CsOH·2H2O (Pca21): theory against experiment

Volume. Calculations give 11.18 Å³/atom with r²SCAN. Experiment gives 11.31 Å³/atom (diffraction).